Simulation summary

compound; space group; method; result; experimental value
ordered Mg0.75Hg0.25Po; P-43m, #215; hybrid DFT (HSE06); theoretical min. direct gap 0.89 eV; -
NaCu2SbSe4; I-42m; hybrid DFT (HSE06); "theoretical min. direct gap 1.15 eV; mass density 4.77 g/cm³; energy relative to competing phases 18 meV per atom"; -
ordered Hg0.25Zn0.75S; P-43m, #215; hybrid DFT (HSE06); "theoretical min. direct gap 2.43 eV; theoretical band gap in the presence of spin-orbit coupling 2.41 eV"; -
Ga2SiPo; I-42d, #122; hybrid DFT (HSE06); theoretical min. direct gap 0.91 eV; -
AsP7; P1, #1; hybrid DFT (HSE06); "theoretical min. direct gap 1.53 eV; mass density 3.06 g/cm³"; -
Pt2Fe2O7; P-1, #2; r2SCAN+U; theoretical min. direct gap 1.23 eV; -
MnNiBiTlO6; Pc, #7; DFT (r2SCAN); theoretical min. direct gap 1.12 eV; -
AlNaSi5; Cmc21, #36; hybrid DFT (HSE06); theoretical min. direct gap 0.48 eV; -
Co2ZnO4; Fd-3m, #227; DFT (r2SCAN); theoretical min. direct gap 1.66 eV; Co2ZnO4 (Fd-3m): optical gap = 2.26 eV (film, optical transmission)
Ti3PbO7; P21/m, #11; hybrid DFT (HSE06); "theoretical min. direct gap 4.66 eV; mass density 4.79 g/cm³; energy relative to competing phases 41 meV per atom"; density = 5.79 g/cm³ (monoclinic)
Sn3Si4As3P4; P-6, #174; hybrid DFT (HSE06); theoretical min. direct gap 0.65 eV; -
HfInCuSe3; Cmcm, #63; r2SCAN+rVV10; theoretical min. direct gap 0.56 eV; -